First-principles data

NbWMo [Fmm2] by LDA -> mean atomic volume 15.8 A^3/atom
Sc [Fm-3m] by PET-OMat-S (machine-learned potential) -> mean atomic volume 24.7 A^3/atom [measured: volume 23.41 Å³/atom (diffraction)]